N12 run on tetragonal Sr2Zn3Ga4Ge (P-4m2, No. 115) finished: density of states within about 0.4 eV of the Fermi energy = 0.325 states/eV per atom
r²SCAN run on SrMgGe (Pnma) finished: a = 7.841 Å, b lattice parameter = 4.608 Å, unit-cell edge length c = 8.558 Å [lab value: a = 7.8, b = 4.56, c = 8.55 Å (on the paper's own axes)]
HSE run on trigonal HfMoN2 (P312, No. 149), substitutional tungsten on the molybdenum site (W(Mo)) (site 1 of 3), 1/9 substitution finished: density of states within about 0.4 eV of the Fermi energy = 0.250 states/eV per atom
GGA-PBEsol run on tetragonal MnGe2 (I4/mcm, No. 140), substitutional cobalt on the manganese site (Co(Mn)), 1/8 substitution finished: density of states within about 0.4 eV of the Fermi energy = 0.636 states/eV per atom, spin polarisation of the electronic states near the Fermi level = -2.35 %, net spin magnetisation per cell = 10.36 Bohr magnetons, maximum site-projected spin moment = 1.788 Bohr magnetons